First-principles data

Measurements on unstrained Ba (Im-3m) find a band gap of 0 eV (a metal, no gap). According to HSEsol, body-centered cubic Ba (biaxially strained by -3% in the (001) plane) has a calculated energy band gap of 0.0 eV.
According to r2SCAN meta-GGA, Co9TiTa2 (space group P-3m1, No. 164) (under biaxial strain of +3% in the (0001) plane, other dimensions fixed) has a calculated energy band gap of 0.0 eV.
According to HSE06 hybrid DFT, YLuV2Se8 (space group I-4) (remark: doubtful: the cell and its end members may not have kept one structure) has an E_mix (ref. YVSe4 and LuVSe4, both I41/a) of 0.307 meV atom⁻¹.
At the HSEsol+SOC level, MoPt2 (space group Immm) (-1% uniaxial strain along [010]) shows a DOS near EF (about ±0.2 eV) of 0.470 states/eV per atom, a mean carrier speed at the Fermi energy of 6.263 10⁵ m/s, a strain energy Es of 1.653 meV atom⁻¹ and a uniaxial tensile stress (negative in compression) of -3.301 GPa.
According to GGA-PBEsol, Al6As5Sb (space group P3m1, No. 156) (biaxially strained by +3% in the (0001) plane) (remark: without LO-TO splitting) has a highest optical phonon frequency at Γ of 368 cm-1.
At the MACE-MPA-0 (machine-learned potential) level, HfCuIn (space group P63/mmc) shows a ΔHf of -0.1 eV per atom.
At the vdW-DF3-opt2 level, W2Mo5Nb (space group P-4m2, No. 115) shows a mean atomic volume of 16 Å³/atom.
At the DFT-LDA level, Al4NAs2Bi (space group I-4, No. 82) shows a mean atomic volume of 20 Å³/atom.
At the TM level, Al2RhPt3Y2 (space group P3m1, No. 156) shows a DOS near EF (about ±0.2 eV) of 0.496 states/eV per atom.
According to r²SCAN+rVV10, RbHI2 (space group C2/c, No. 15) has a mean atomic volume of 40 Å³/atom.
At the r2SCAN meta-GGA level, Zn2AgAu2Ca (space group P-3m1, No. 164) shows a lowest zone-center optical phonon frequency (negative if imaginary) of 57.88 cm-1.
According to AM05, HfAg2LiNaS4 (space group P-42m, No. 111) has an average ε∞ of 4.352, an isotropically averaged refractive index n(λ → ∞) of 2.086 and a linear birefringence (e-ray index minus o-ray index) of -0.220.
At the GGA-PBEsol level, InCu4Mn (space group F-43m, No. 216) shows a mean atomic volume of 13 Å³/atom.
At the SevenNet-l3i5 (machine-learned potential) level, MgBa3O (space group Pm-3m, No. 221) shows a polycrystalline shear modulus in the Voigt-Reuss-Hill approximation of 9.63 GPa, a Young's modulus E in the Hill approximation of 22.94 GPa, a C11 of 27.30 GPa, a C12 of 4.94 GPa, a C44 of 8.71 GPa and a νH of 0.192.
According to HISS, GaIn4PAs4 (space group Imm2, No. 44) has a mean atomic volume of 26 Å³/atom.
At the MACE-MPA-0 (machine-learned potential) level, LuBaO6I (space group P312, No. 149) (biaxially strained by +1% in the (0001) plane) shows a mean atomic volume of 17 Å³/atom.
According to r2SCAN meta-GGA, OsThH6 (space group R-3m, No. 166) (biaxially strained by +3% in the (10-10) plane) has a length of lattice vector c of 11.98 angstrom, a theoretical density of 9.834 g/cc, an average nearest-neighbor distance of 1.790 angstrom, a smallest first-neighbour distance of osmium of 1.688 angstrom, a maximum first-shell bond length around osmium of 1.689 angstrom and a (10-10) out-of-plane strain of -1.713 %.
In experiments on unstrained AlAs (F-43m), the volume is 22.67 Å³/atom (diffraction). At the r2SCAN meta-GGA level, wurtzite AlAs (space group P63mc) (-1.2% uniaxial strain along [0001]) shows a mean atomic volume of 23 Å³/atom.
According to GGA-PBEsol, CuTi2Ge (space group P4/mmm, No. 123) (under biaxial strain of +1% in the (001) plane, other dimensions fixed) has a lowest zone-center optical phonon frequency (negative if imaginary) of 112.4 cm-1.
At the rVV10 level, PtHf3Se8 (space group P-3m1, No. 164) shows a polycrystalline shear modulus in the Voigt-Reuss-Hill approximation of 23.94 GPa, a Young's modulus E in the Hill approximation of 59.37 GPa, a C11 of 118.3 GPa, a C12 of 28.25 GPa and a C13 of 14.58 GPa.
According to GGA-PBEsol, CoFeLaP2 (space group I-4m2, No. 119) has a mean atomic volume of 15 Å³/atom.
According to r2SCAN meta-GGA, Zr6CSb (space group R-3) has a DOS near EF (about ±0.2 eV) of 0.519 states/eV per atom.
According to GGA-PBEsol, Al2PAs (space group Pmc21) (+1.5% uniaxial strain along [100]) has a strain energy Es of 1.659 meV atom⁻¹ and a uniaxial tensile stress (negative in compression) of 1.651 GPa.
According to HSE06+D3(BJ), akimotoite (MgSiO3) (space group R-3, No. 148) (remark: doubtful: it includes the strain energy of another functional's geometry) has an energy per atom referenced to the Cmcm structure of -121.5 meV atom⁻¹.
In experiments on SiSe2 (Ibam), the volume is 28.25 Å³/atom (diffraction). At the SCAN+rVV10 level, SiSe2 (space group P21/c) shows a mean atomic volume of 27 Å³/atom.
Experiment gives unstrained GaAgSe2 (I-42d) a band gap of 1.83 eV (direct). According to HSE12, GaAgSe2 (space group P-4m2, No. 115) (+1.6% strain applied along the [110] axis) has a calculated minimum vertical band gap of 1.219 eV.
At the DFT-LDA level, AlCo2Ge2 (space group P-3m1, No. 164) (at the lattice parameters of Co2AlSi2) shows a DOS near EF (about ±0.2 eV) of 0.306 states/eV per atom.
At the DD-RSH-CAM level, Sr2SeTe (space group R-3m, No. 166) shows a calculated energy band gap of 2.9 eV.
At the QSGW level, Hg3As2BrCl (space group P1, No. 1) shows a calculated energy band gap of 1.7 eV.
According to r2SCAN meta-GGA, HfTa2Nb2 (space group C2/m) has a lowest zone-center optical phonon frequency (negative if imaginary) of 52.87 cm-1.
According to DFT-LDA, ZnRuNbHf (space group I4/mmm, No. 139) has a mean atomic volume of 16 Å³/atom.
At the r2SCAN meta-GGA level, MgZnHgO3 (space group P2/m) (-2% uniaxial strain along [001]) shows a cell length a of 5.392 angstrom, a b-axis length of 3.129 angstrom, a length of lattice vector c of 8.497 angstrom, a theoretical density of 7.916 g/cc, an average nearest-neighbor distance of 2.044 angstrom and an avg. transverse strain εT of 0.754 %.